Sn4Si3Ge3 (Cm); AK13; reciprocal of the direction-averaged inverse hole effective mass 0.092 mₑ
cubic gallium aluminum nitride GaAl3N4 (#215), (111)-plane biaxial strain: +0.75%; PBEsol on HSE06 bands + spin-orbit coupling; isotropically averaged electron mobility μ_e at 300 K 455.4 cm²/Vs; average in-plane electron mobility at 300 K (strain plane) 465.0 cm²/Vs; electron mobility perpendicular to the strained plane at 300 K 436.2 cm²/Vs; mean in-plane hole mobility at 300 K (plane of strain) 17.86 cm²/Vs; vs experiment: Al0.75Ga0.25N (alloy, P63mc): electron mobility = 26 cm²/(V s) (film, doped, 5.6e+18 carriers per cm³, 295 K, Hall mobility, Hall effect)
tetragonal YZn2Ga2 intermetallic (#139), under 3 GPa pressure; r²SCAN (remark: without LO-TO splitting); highest optical phonon frequency at Γ 271 1/cm
orthorhombic C2 Ge1 Si5 (#38); r²SCAN; lowest zone-center optical phonon frequency (negative if imaginary) 92.89 1/cm